DFT results

monoclinic ZrO2 in P21/c, (001) surface, 7.8 Å film | DFT (PBE) (remark: doubtful: it includes the strain energy of another functional's geometry) | specific surface energy: 1.24 J/m^2 [experiment: ZrO2 (monoclinic, P21/c): mean surface energy = 3.4 J/m² (surface enthalpy, anhydrous surface, averaged over facets, calorimetry on nanoparticles)]
PbSn4Se5 in I4/mmm, (100) surface, 8.5 Å film | r²SCAN+rVV10 | VBM depth below vacuum: 4.65 eV
BaSr3O2I4 in Cm | PBE+D3 | calculated electronic band gap: 3.31 eV
Ta2NbCN2 in Amm2, (010) surface, 18.5 Å film | r2SCAN meta-GGA (remark: doubtful: it includes the strain energy of another functional's geometry) | specific surface energy: 3.33 J/m^2
manganese thiophosphate in C2/m, atomically thin sheet, 2 ML | rev-vdW-DF2 (remark: not the ground state) | work function Φ: 5.42 eV [experiment: MnPS3 (layered MPS3 structure, C2/m): work function = 5.45 eV (few layers, 13 layers, (001) face, ARPES secondary electron cutoff)]
Co1 Cu2 in P3̄m1 | EAM (force field) | compression modulus: 133 GPa
B2 nickel monoaluminide in Pm3̄m, neutral Al vacancy, Ni-rich case, periodic cell with 32 atoms | DFT (PBEsol) | formation energy: 1.42 eV
CuPt-type InAlP₂, (112̄0) face, 4.0 Å thick film | DFT (PBEsol) | specific surface energy: 0.65 J/m^2
Si2 Ta1 Y1 in Pmc2₁, (010) face, 15.9 Å thick film | DFT (PBEsol) | near-Fermi-level density of states (DOS, window half-width ≈ 0.2 eV): 0.488 states/eV per atom
β-cristobalite silicon(IV) oxide in I4̄2d | MACE-MPA-0 (machine-learned potential) | volume per atom: 15.8 Å3/atom [experiment: SiO2 (P3221): volume = 12.58 Å³/atom (298 K, diffraction)]
magnesium metavanadate in Amm2 | PBE+U (remark: doubtful) | hole eff. mass (directional harmonic avg.): 2.485 m_e
Au1 In1 Se2 in R3m, atomically thin sheet, 3 ML | PBE+D3(BJ) | calculated electronic band gap: 0.00 eV
Hf3 S8 Zr1 in C2/m, neutral S vacancy (site 4 of 4), 24 atoms per supercell | PBE+D3(BJ) (remark: doubtful: the moment doesn't fit the electron count, so bands are partly filled on this k-mesh) | calculated largest eigenvalue gap in the neighborhood of the Fermi level: 0.565 eV | calculated HOMO-LUMO gap: 0.000 eV
As2 Ba1 Co1 Cu1 in I4̄m2, (100) face, 6.2 Å thick film | DFT (PBE) | ⟨dNN⟩: 2.527 angstrom | separation of the film's two opposite outermost atomic planes: 4.795 angstrom | shortest interatomic distance: 2.263 angstrom
WSi3C4 in P3m1 | DFT (PBE) | formation energy per atom: 0.01 eV per atom
O4 Si1 Sn1 in P4̄2₁m, (100) face, 4.5 Å thick film | r²SCAN+rVV10 | CBM depth below vacuum: 5.14 eV
C1 Cl1 Ga1 in P3̄m1 | DFT-LDA | near-Fermi-level density of states (DOS, window half-width ≈ 0.2 eV): 0.119 states/eV per atom
S1 Sb2 Te2 in C2/m, (010) face, 8.3 Å thick film | DFT (PBE) (remark: doubtful: the cells may differ in a second way, such as a distortion that only some of them made, so their differences needn't come from the stated change) | separation of the film's two opposite outermost atomic planes: 9.377 angstrom
WMoS4, sheet | DFT (PBE) | CBM depth below vacuum: 5.69 eV
hafnium zirconate in P2₁/m, (010) face, 3.6 Å thick film | LAK | VBM depth below vacuum: 6.59 eV
rhombohedral elemental antimony | CHGNet 0.3.0 (machine-learned potential) | volume per atom: 30.6 Å3/atom [experiment: volume = 30.21 Å³/atom (299 K, diffraction)]
Ba1 Hf2 O6 Sr1 in I4̄2m | DFT (PBE) | formation energy per atom: -3.40 eV per atom
calcium indium oxide in Fd3̄m, neutral Ca vacancy, 28 atoms per supercell | DFT (PBEsol) | average nearest-neighbor outward relaxation at the defect site: 0.109 angstrom | largest displacement magnitude among host-lattice atoms: 0.122 angstrom
Ga3 In3 Se2 Te4 in Cm | PET-OMat-S+D3(BJ) (machine-learned potential) | compression modulus: 22 GPa